| formula | space group | method | remark | cell volume per atom [Å^3/atom] | experimental value |
|---|---|---|---|---|---|
| In2SbSe | #12 | r2SCAN | - | 26.5 | - |
| V3Co | #223 | MACE-MPA-0 (machine-learned potential) | - | 12.4 | - |
| CuNi3Sn2Sb | #8 | PBEsol | - | 16.4 | - |
| FeCo3Pt4Ni6 | #6 | MACE-MPA-0 (machine-learned potential) | - | 12.8 | - |
| Mn2FeCoAl2 | #99 | r2SCAN | doubtful: the cell isn't fully relaxed | 13.2 | - |
| Na2SnI2Cl2 | Cmmm | HSE06 | - | 32.9 | - |
| PdCu | R-3m | PBEsol | - | 13.1 | PdCu (Pm-3m): volume = 13.34 Å³/atom (diffraction) |
| Ca6SeS5 | #12 | r2SCAN | - | 23.7 | - |
| SrBi2O6 | #162 | r2SCAN | - | 16.1 | volume = 15.77 Å³/atom (diffraction) |
| BaSiF6 | Fm-3m | PBEsol | - | 19.4 | BaSiF6 (R-3m): volume = 13.08 Å³/atom (diffraction) |
| CaAl2Se2Te2 | #66 | r2SCAN | - | 29.2 | - |
| W3Mo2Ge2Si8 | #12 | r2SCAN | - | 13.7 | - |